Benchmark for half-Heusler HfPtSn

### Volume
| source | value | notes |
|---|---|---|
| SCAN | 20.8 Å³/atom | calculated |
| DFT (r2SCAN) | 21.28 Å³/atom | calculated |
| AM05 | 20.83 Å³/atom | calculated |
| r²SCAN+D4 | 21.15 Å³/atom | calculated |
| optB88-vdW | 21.57 Å³/atom | calculated |
| revPBE+D3 | 20.89 Å³/atom | calculated |
| DFT (PBE) | 21.71 Å³/atom | calculated |
| PET-OMat (a learned potential that was trained on PBE), at its own relaxed structure and not DFT's | 21.63 Å³/atom | calculated |
| DFT (LDA) | 20.53 Å³/atom | calculated |
| DFT (PBEsol) | 20.9 Å³/atom | calculated |
| PBE0 | 21.22 Å³/atom | calculated |
| PET-MAD (a learned potential that was trained on r²SCAN), at its own relaxed structure and not DFT's | 21.22 Å³/atom | calculated |
| vdW-DF-cx | 20.99 Å³/atom | calculated |
| hybrid DFT (HSE06) | 21.08 Å³/atom | calculated |
| expt. | 20.94 Å³/atom | diffraction |

### Lattice constant a
| source | value | notes |
|---|---|---|
| DFT (PBEsol) | 6.306 Å | calculated |
| hybrid DFT (HSE06) | 6.324 Å | calculated |
| DFT (LDA) | 6.262 Å | calculated |
| optB88-vdW | 6.373 Å | calculated |
| PBE0 | 6.338 Å | calculated |
| BEEF-vdW | 6.402 Å | calculated |
| DFT (r2SCAN) | 6.341 Å | calculated |
| HSE06+D3 | 6.261 Å | calculated |
| r²SCAN+D3 | 6.319 Å | calculated |
| DFT (PBE) | 6.387 Å | calculated |
| B3LYP | 6.414 Å | calculated |
| revPBE | 6.416 Å | calculated |
| vdW-DF2 | 6.541 Å | calculated |
| r²SCANh | 6.333 Å | calculated |
| expt. | 6.31 Å | diffraction |